1. HfZr2TiO8 (C222), -2% biaxial strain in the (001) plane: DFT-LDA electron band mass 0.73 m_0
2. cubic STO (Pm-3m): GGA-PBEsol electron band mass 0.55 m_0 [experimental value: electron mass 1.8 mₑ (roughly, a density-of-states mass, at light doping, below 9 K, from the electronic specific heat, on Nb-doped single crystals)]
3. delta-H3AlO3, (001) biaxial strain, ε = -1%: DFT-LDA electron band mass 0.44 m_0
4. titania(B): r²SCAN electron band mass 2.11 m_0 [experimental value: TiO2 (anatase, I41/amd): electron mass 1 m_e (single crystal)]